Simulation summary

In2GaAlO6 (P-6m2) (at 20 GPa) was studied in PBEsol, where its atomic volume equals 10 Å³ per atom.
Within HSE06, rutile VO2 (P42/mnm) (-0.75% biaxial strain in the (110) plane) is found to have an atomic volume of 10 Å³ per atom. Experimentally, unstrained VO2 (P42/mnm) has a volume of 9.77 Å³/atom (diffraction).
Within HSE06, K2CuAuO4 (Amm2) is found to have an atomic volume of 19 Å³ per atom.
Within HISS, tetragonal Au2Cu2TiS4 (I-42m) is found to have an atomic volume of 20 Å³ per atom.